crystal & symmetry & system & functional & remark & result & experiment \\
\hline
Y$_3$PSe$_2$ & P$\bar{3}$m1, no. 164 & in the Y$_3$PS$_2$ lattice & GGA-PBEsol & - & ρλ along the c-axis 12.64 10⁻¹⁶ Ω m² & - \\
MgSnTe2 & R-3m & at 0.5 GPa & HSE & - & atomic volume 28.9 Å³ per atom & - \\
ordered NbAs$_{0.5}$P$_{0.5}$ & Cm, no. 8 & - & DFT-LDA & - & calculated band gap E$_g$ 0.00 eV & - \\
VZr$_2$S$_3$Se$_3$ & P3m1, no. 156 & - & TASK & - & magnetization M 0.11 Bohr magnetons per atom & - \\
YTi3 & P63/mmc & - & optB88-vdW & - & calculated band gap E$_g$ 0.00 eV & - \\
MgZn2S3 & P3m1 & - & DFT-LDA & - & ΔH$_f$ -1.09 eV per atom & - \\
TeSe$_3$O & P1, no. 1 & - & HSE & - & calculated direct gap E$_g$,dir 2.307 eV & - \\
Zr$_4$AsC$_2$S & P$\bar{6}$m2, no. 187 & - & mBEEF & doubtful: it includes the strain energy of another functional's geometry & ΔH$_f$ -1.29 eV per atom & - \\
PbGe$_5$P$_6$ & Cm, no. 8 & - & HSE06+D3(BJ) & - & atomic volume 21.5 Å³ per atom & - \\
BNbO4 & F-43m & - & GW (G₀W₀@HSE06) & - & calculated band gap E$_g$ 7.15 eV & - \\
PbRuTeO6 & P312 & +1% biaxial strain in the (0001) plane & HSE & - & magnetization M 0.22 Bohr magnetons per atom & - \\
GdNbO$_4$ & I4$_1$/amd, no. 141 & - & GGA-PBEsol & - & atomic volume 14.8 Å³ per atom & - \\
NaIn2GaBr4 & P2/m & on the lattice of NaIn2GaI4 & r²SCAN & without LO-TO splitting & maximum zone-center phonon frequency (no LO-TO splitting) 102 1/cm & - \\
Sr$_2$CdO$_3$ & I4/mmm, no. 139 & under an applied pressure of 8 GPa & HSE & - & calculated band gap E$_g$ 3.13 eV & - \\
AlGa$_3$N$_3$As & Cm, no. 8 & - & r²SCAN & - & mean distance d$_{avg}$ of the 4 nearest atoms from the Al site 2.024 angstrom & - \\
K3RbGe2As4 & Cm & +2% uniaxial strain along [100], other dimensions held & r²SCAN & - & E(ε) − E(0) 1.454 meV per atom; uniaxial stress σ (positive in tension) 0.718 GPa & - \\
ordered Ge$_{0.8}$Sn$_{0.2}$S$_{0.2}$Se$_{0.8}$ & R3m, no. 160 & - & PET-MAD-S 1.6 (machine-learned potential) & doubtful: it relaxed to a cell whose proportions differ from the given one's by over 8%; without LO-TO splitting & maximum zone-center phonon frequency (no LO-TO splitting) 263 1/cm & - \\
MgSnBi2 & I-42d & - & GGA-PBEsol & - & Hill-averaged shear modulus G$_H$ 10.64 GPa; E$_{Hill}$ 28.86 GPa; elastic constant C$_{11}$ 42.11 GPa; elastic constant C$_{12}$ 29.28 GPa; elastic constant C$_{13}$ 28.85 GPa; elastic constant C$_{33}$ 43.40 GPa & - \\
ZnGa$_2$Te$_4$ & P$\bar{4}$2m, no. 111 & - & v2-sregTM & - & calculated direct gap E$_g$,dir 0.967 eV & ZnGa2Te4 (defect chalcopyrite, I-4): band gap 1.35 eV (298 K, structure uncertain) \\
LaAgSe$_2$ & P2/m, no. 10 & - & GGA-PBEsol & - & min. optical phonon freq. at Γ (imag. as negative) 56.92 1/cm & - \\
Sc2Ni2Si & Immm & - & PET-OMat-S (machine-learned potential) & - & Hill-averaged shear modulus G$_H$ 44.74 GPa; E$_{Hill}$ 119.2 GPa; ν (Hill average) 0.332; longitudinal wave velocity of the polycrystalline aggregate 5.933 km s⁻¹; v$_t$ (polycrystal) 2.979 km s⁻¹; elastic-constant Debye temperature T$_D$ 398.9 K & - \\
PdCuAsSe & P4/nmm, no. 129 & - & PBEsol+DMFT & - & calculated band gap E$_g$ 0.00 eV & - \\
HfW$_2$N & P4/nmm, no. 129 & - & GGA-PBEsol & - & ΔH$_f$ -0.88 eV per atom & - \\
BiSbO$_4$ & I4$_1$/a, no. 88 & - & AM05 & - & hole conductivity effective mass (directional harmonic mean) 1.381 mₑ & - \\
ordered LaAgSb$_{0.5}$P$_{0.5}$ & P$\bar{6}$m2, no. 187 & - & PET-OMat-S (machine-learned potential) & - & Hill-averaged shear modulus G$_H$ 29.41 GPa; E$_{Hill}$ 77.18 GPa; ν (Hill average) 0.312; longitudinal wave velocity of the polycrystalline aggregate 3.864 km s⁻¹; v$_t$ (polycrystal) 2.021 km s⁻¹; elastic-constant Debye temperature T$_D$ 230.7 K & - \\
SnSi7 & Pmm2 & - & GGA-PBEsol & without LO-TO splitting & maximum zone-center phonon frequency (no LO-TO splitting) 495 1/cm & - \\
InGeTe2 & R-3m & - & GGA-PBEsol & - & resistivity ρ at 300 K 38.9 μΩ-cm & - \\
La$_2$PtAu & R3m, no. 160 & - & PET-MAD-S 1.6 (machine-learned potential) & - & min. optical phonon freq. at Γ (imag. as negative) 60.12 1/cm & - \\
AlBP$_2$ & P3m1, no. 156 & +1% [11$\bar{2}$0] uniaxial strain & HSE & - & calculated direct gap E$_g$,dir 2.018 eV & - \\
ordered Sn$_{0.5}$Si$_{0.5}$O$_2$ & I4$_1$/a, no. 88 & - & r²SCAN & - & static dielectric constant κ 17.0 & - \\
ordered InP$_{0.5}$Sb$_{0.5}$ & C2/m, no. 12 & - & DFT-LDA & - & v$_t$ (polycrystal) 1.941 km s⁻¹; elastic-constant Debye temperature T$_D$ 226.8 K & - \\
B19 TiAu & Pmma & +1% biaxial strain in the (001) plane & GGA-PBEsol & - & atomic volume 16.4 Å³ per atom & unstrained TiAu (Pm-3m): volume 17.23 Å³/atom (diffraction) \\